Sb2STe2 (Cm) by r2SCAN+D3(BJ) => minimum first-shell distance around Sb 2.462 Å, maximum distance from Sb to its first-shell neighbors 3.222 Å
β-N<sub>2</sub>SZr<sub>2</sub>, uniaxially strained by -3% along [1-100] by PET-MAD-S 1.6 (machine-learned potential) => V/N 14.5 Å³ per atom [experiment: unstrained N2SZr2 (P63/mmc): volume 14.47 Å³/atom (diffraction)]